PET-MAD-S 1.6 (machine-learned potential) run on CsC2 (I4/mmm) finished: mean atomic volume = 29.8 Å³/atom
SevenNet-0 (machine-learned potential) run on Sn2Co2Ge (P-3m1) (remark: doubtful: it relaxed to a cell whose proportions differ from the given one's by over 8%) finished: mean atomic volume = 17.0 Å³/atom
PET-OMAD-S (machine-learned potential) run on MgTe (Pmmn) finished: mean atomic volume = 36.0 Å³/atom [expt.: MgTe (P63mc): volume 32.42 Å³/atom (diffraction)]
r2SCAN+D3(BJ) run on Y2GaScInN5 (Cm) finished: mean atomic volume = 15.3 Å³/atom
r2SCAN+rVV10 run on Cu2Ir3La (P6/mmm) finished: mean atomic volume = 16.5 Å³/atom
r2SCAN+rVV10 run on Al3CuNiPt (P3m1), -2.4% uniaxial strain along [1-100] finished: mean atomic volume = 12.8 Å³/atom
r2SCAN0 run on chalcopyrite AgInSe2 (I-42d) finished: mean atomic volume = 27.8 Å³/atom [expt.: volume 27.00 Å³/atom (diffraction)]
PET-OMat-S (machine-learned potential) run on SrSb2 (P21/m) finished: mean atomic volume = 32.5 Å³/atom
BLYP run on Ni2YSiP (Fmm2) finished: mean atomic volume = 15.3 Å³/atom
DFT (PBEsol) run on Sr2RhGa (R3m) finished: mean atomic volume = 31.7 Å³/atom
r2SCAN meta-GGA run on Be4Cd3S6Se (R3m) finished: mean atomic volume = 19.2 Å³/atom
HSE03 run on PbSnPt2Mg4Sr2 (Amm2) finished: mean atomic volume = 25.3 Å³/atom